GGA-PBEsol gives trigonal AlInNSb in P3m1 a lattice constant a of 3.874 Å and a lattice constant c of 6.554 Å.
As measured, W0.5Mo0.5S2 (alloy, P63/mmc) has a band gap of 1.4 eV (photoluminescence at ambient conditions). PBE0@PBE gives monoclinic ordered W0.5Mo0.5S2 in C2/m a calculated band gap of 1.97 eV.
GGA-PBEsol gives a (100) film of Pd2Ni3 (about 7 Å thick ({211} on the underlying cubic axes)) a work function of 5.02 eV.
GGA-PBE gives the (110) surface of Mn3Al in Fm-3m (4.0 Å film) (remark: not the ground state; doubtful) a work function of 4.74 eV.
PET-OMAD-S (machine-learned potential) gives hexagonal WHfC2 in P-6m2 a volume of 11.4 Å³ per atom.
GGA-PBE gives orthorhombic ZrTiCrN3(010) surface in Imm2 (6.6 Å thick) a surface energy of 1.11 J/m².
GGA-PBE predicts that In6C3Te2S in Cm has a density of 5.746 g/cm³, a mean distance to the nearest neighbour of 2.356 Å, a lattice constant a of 6.818 Å, a lattice constant b of 11.82 Å, a lattice constant c of 7.606 Å and a β of the conventional cell of 107.3 °.
rev-vdW-DF2 gives the (001) surface plane of cubic yttrium phosphide (YP) in Fm-3m (11.2 Å thick) (remark: doubtful: it includes the strain energy of another functional's geometry) a surface energy of 0.96 J/m².
PET-OMat-S (machine-learned potential) predicts that HfZr2CN2 in P-3m1 has a bulk modulus of 229 GPa.
GGA-PBEsol predicts that a (110) surface slab of indium arsenide (InAs) (~9 Å thick, outermost As replaced by N) has an ionization potential of 4.86 eV.
GGA-PBEsol gives the (010) surface of Cd3Se2S in Cmc21 (11.0 Å film) an ionization potential of 5.77 eV.
PBE+D3(BJ) predicts that a two-dimensional structure of monoclinic GaIn5Te2Se4 in Cm (2 layers thick) has a mean electron mass of 0.14 electron masses.
r²SCAN predicts that a neutral C-on-Si antisite (site 1 of 2) in NbSi2C3 in P3m1 (24-atom cell, from the pure elements) has a defect formation energy of 4.01 eV.
PET-OMat-S (machine-learned potential) gives the (11-20) surface of CSi3 in R3m (4.9 Å film) a surface energy of 1.07 J/m².
In experiments on Sb2Se3 (Pnma), the electron affinity is 4.15 eV. DFT-LDA gives a two-dimensional structure of antimonselite (antimony selenide) (1L) an electron affinity of 4.51 eV.
GFN1-xTB (tight binding) predicts that InGa3As4 in P-43m has a volume of 24.3 Å³ per atom.